Cr$_7$Ru in I4/mmm, No. 139; r2SCAN (remark: doubtful); optical reflectance for 589 nm light: 55.69 %; n(589 nm): 4.397; optical constant k at λ = 589 nm: 3.251; n(193 nm): 0.821; optical constant k at λ = 193 nm: 2.576
Ta$_6$W$_5$Co in Immm, No. 71; HSE06; E$_{form}$: -0.05 eV atom⁻¹
CF-type monocalcium aluminate; PBEsol; cell volume per atom: 9.4 Å3/atom [experiment: CaAl2O4 (P21/c): volume 12.73 Å³/atom (diffraction)]
ZnAl$_3$AsTe$_4$ in P1, No. 1; r2SCAN (remark: doubtful); m$_e$*: 0.37 m0
Ti$_6$Co$_5$Pd in Immm, No. 71; PBEsol; calculated E$_g$: 0.00 eV
La$_4$PdO$_7$ in C2/m, No. 12, +1% uniaxial strain along [001]; HSE06; cell volume per atom: 15.4 Å3/atom [experiment: unstrained La4PdO7 (C2/m): volume 15.51 Å³/atom (diffraction)]
C4H10N2S4 in P21/c; r2SCAN+D3(BJ); average distance from the S site to the atoms in its nearest-neighbour shell: 1.697 Å
Pb$_2$CdSn$_3$S$_6$ in C2/m, No. 12; r2SCAN; m$_h$* (harmonic average over directions): 0.179 m0
KRhF6 in R-3, +2% biaxial strain in the (10-10) plane; PBEsol+SOC; electronic density of states near the Fermi level (within about 0.2 eV): 0.757 states/eV per atom; largest atomic spin magnetic moment: 1.139 Bohr magnetons; maximum absolute site-resolved orbital moment m$_{orb}$: 0.211 Bohr magnetons
Ir$_3$CuAl$_6$ in P3m1, No. 156, +2% biaxial strain in the (0001) plane, other dimensions held; MACE-MPA-0 (machine-learned potential); total energy per atom referenced to zero strain: 13.32 meV per atom; mean biaxial stress (tension positive): 6.482 GPa
RhCo$_2$Ni in Pmm2, No. 25, -0.75% biaxial strain in the (001) plane; LDA; electronic density of states near the Fermi level (within about 0.2 eV): 1.135 states/eV per atom; mean carrier speed at the Fermi energy: 2.626 10⁵ m/s; spin polarization P close to the Fermi level: -25.30 %; largest atomic spin magnetic moment: 1.591 Bohr magnetons
Cu2GaFeO4 in P-6m2; PBEsol+SOC; calculated E$_g$: 0.00 eV [experiment: CuGa0.5Fe0.5O2 (alloy, delafossite, R-3m): optical gap 3.4 eV (film, direct)]